When Ga3AlSb4 [I-42m, tetragonal] is calculated with r²SCAN+rVV10, the net spin moment is 0.0 μ_B/atom. We ran HSE06 on Li2MgS2 [P-3m1] and found that its computed band gap Eg is 4.6 eV. We ran r²SCAN+rVV10 on AcSb2O4I [Amm2, orthorhombic] and found that its V/N is 20 A^3/atom. We ran r²SCAN+rVV10 on Na6YBi3 [Immm, orthorhombic] and found that its computed band gap Eg is 0.3 eV. When Ba8HfSn7O24 [Pm-3m, cubic] is calculated with r2SCAN, the net spin moment is 0.0 μ_B/atom. We ran PBEsol on LuIr2Be2 [I4/mmm] and found that its net spin moment is 0.0 μ_B/atom. When Ca2Y3As3 [I4/mmm, tetragonal] is calculated with r2SCAN, the density is 3.96 g/cc and the crystal binding energy relative to isolated atoms is 4.46 eV atom⁻¹. When CsKO [F-43m, cubic] is calculated with HSE06, the computed Eg^dir is 3.78 eV. When cubic K3Bi [Fm-3m] is calculated with r2SCAN, the V/N is 40 A^3/atom. In the lab, K3Bi (P63/mmc) shows a volume of 45.17 Å³/atom (diffraction). We ran r²SCAN, for the best-conducting or the mean polarisation on Hf4In5Al [P4/m] and found that its lowest plasmon energy (best-conducting or mean polarization) is 13.84 eV. When LuAgMgS3 [R3m, rhombohedral] (gap: HSE06, wavelength: 589, thickness: 500) is calculated with PBEsol, the computed Kane energy at the minimum direct band gap is 0.00 eV. We ran r2SCAN on K5InB6O12 [C2, monoclinic] and found that its V/N is 15 A^3/atom. When Zr3Ge2 [P4/mbm, tetragonal] is calculated with r2SCAN, the V/N is 19 A^3/atom. We ran r2SCAN on Sr6HgRe12O48 [P-3, trigonal] and found that its V/N is 19 A^3/atom. We ran PBEsol on BiGaO3 [Cm] and found that its density is 8.39 g/cc. We ran r2SCAN on KNiIn8 [Fm-3m, cubic] and found that its V/N is 29 A^3/atom. When Mg2SbN3 [Cmcm, orthorhombic] is calculated with r²SCAN+rVV10, the E_form is -0.5 eV atom⁻¹. We ran PBEsol with the coupling to phonons on LiRuGa2 [P4/mmm, tetragonal] and found that its Sommerfeld constant γ is 2.51 mJ/(mol K²). When BiHgI5 [P4/n] is calculated with r²SCAN+rVV10, the V/N is 42 A^3/atom. When TlGeBrF2 [P21/m] is calculated with an optimally tuned hybrid with spin-orbit coupling, the computed band gap Eg is 4.7 eV. When Hf4Sn3B4 [R3m, rhombohedral] is calculated with r2SCAN, the intrinsic resistivity at 300 K is 11 micro-ohm cm. We ran r2SCAN on Sc2MgGa2 [P4/mbm] and found that its E_form is -0.6 eV atom⁻¹. We ran r²SCAN, for the best-conducting or the mean polarisation on ZrBrCl2 [Cmcm, orthorhombic] and found that its photon energy at which the interband ε2 reaches 1 for the best-conducting or the mean polarization is 0.41 eV and its lowest plasmon energy (best-conducting or mean polarization) is 2.21 eV. We ran r2SCAN on ZrNbTc2 [Fm-3m, cubic] and found that its net spin moment is 0.0 μ_B/atom.